Calculated properties

compound & symmetry & case & theory & volume [A^3/atom] & expt. \\
\hline
monoclinic Ag4PdNiSn2 & Pm, No. 6 & biaxial ε_∥ = -2%, (001) plane & PBEsol & 16.5 & - \\
filled skutterudite SrOs4Sb12 & - & - & PBE & 24.8 & - \\
orthorhombic RbYCdN2 & P222, No. 16 & - & PBEsol & 23.9 & - \\
tetragonal Pb2ZrNbO6 & P4/mmm, No. 123 & biaxial ε_∥ = +2%, (001) plane & r2SCAN & 14.3 & - \\
tetragonal Zr4CAs4 & I4/mmm, No. 139 & biaxial ε_∥ = -1.2%, (001) plane & PBEsol & 25.6 & - \\
monoclinic InVN2Cl2 & Cm, No. 8 & - & LDA & 17.4 & - \\
monoclinic In2Ga2AlP5 & Cm, No. 8 & - & PBEsol & 22.1 & - \\
alpha-SnO & P4/nmm & +1.5% biaxial strain in the (001) plane & LDA & 17.0 & unstrained SnO (P4/nmm): volume 17.48 Å³/atom (diffraction) \\
ReO3-type WO3 & - & - & PBEsol & 13.7 & WO3 (P21/c): volume 13.24 Å³/atom (diffraction) \\
orthorhombic PdAuBi8 & C222, No. 21 & -2.25% axial strain in the [010] direction & PET-OMat-S (machine-learned potential) & 29.2 & - \\
tetragonal WSiC2 & I-42d, No. 122 & biaxial ε_∥ = -2%, (001) plane & PBEsol & 11.4 & - \\
rhombohedral Li6InAuS4 & R-3, No. 148 & - & PBEsol & 18.0 & - \\
tetragonal WMoC & I-4m2, No. 119 & - & PET-OMat-S (machine-learned potential) & 12.6 & - \\
β-cristobalite SiO2 & I-42d, No. 122 & biaxial ε_∥ = +0.5%, (001) plane & non-SCC DFTB (tight binding) & 14.2 & unstrained SiO2 (P3221): volume 12.56 Å³/atom (diffraction) \\
monoclinic CoPt2RuSi4 & Pm, No. 6 & - & SevenNet-0 (machine-learned potential) & 14.0 & - \\
rock salt LuBi & Fm-3m, No. 225 & -0.8% axial strain in the [111] direction & MACE-MPA-0 (machine-learned potential) & 29.8 & - \\